trigonal Sn2S3Se (P3m1, no. 156) | PBE+D3(BJ) | computed band gap 0.6 eV
hexagonal SiC (silicon carbide) (P63/mmc, no. 194) | AM05 | volume 8 Å³/atom; vs observed: SiC (24-layer polytype, R3m): volume 10.37 Å³/atom (diffraction)
Ga7AlP8 (P3m1) | DFT-PBEsol | hole mass (harmonic mean over directions) 0.276 m_e
Zr3Si5C8 (P3m1) | DFT-r2SCAN (remark: doubtful: it includes the strain energy of another functional's geometry) | formation energy -0.1 eV/atom
tetragonal In2AlNSb2 (I-4m2, no. 119) | DFT-r2SCAN (remark: doubtful: it includes the strain energy of another functional's geometry) | formation energy 0.1 eV/atom
hexagonal NiFe (P-6m2, no. 187), [1-100] axis strained uniaxially by -0.8% | DFT-PBE | volume 11 Å³/atom; vs observed: unstrained NiFe (P4/mmm): volume 11.49 Å³/atom (diffraction)
rutile manganese difluoride | DFT-r2SCAN | bulk modulus 101 GPa; vs observed: bulk modulus 89.1 GPa (rutile, 293 K, isothermal, Hill average of single-crystal constants, pulse ultrasonic)
monoclinic Ge4SSe3 (Pm, no. 6) | vdW-DF-cx (remark: doubtful) | hole mass (harmonic mean over directions) 0.408 m_e
LiBiO3 (R-3) | revTPSS | hole mass (harmonic mean over directions) 2.683 m_e
GeSnO4 (P-6m2) | DFT-PBEsol | formation energy -1.4 eV/atom
tetragonal Mn3Fe3Sn2 (P4mm, no. 99) | DFT-PBE | net magnetic moment 1.7 μB/atom
TaW2N3 (P-6m2) | DFT-PBEsol | lattice constant a 2.877 Å | lattice constant c 17.21 Å | density 15.89 g/cm³ | mean distance to the nearest neighbour 2.183 Å | shortest distance from N to its first shell of neighbours 2.158 Å | longest distance from N to its first shell of neighbours 2.225 Å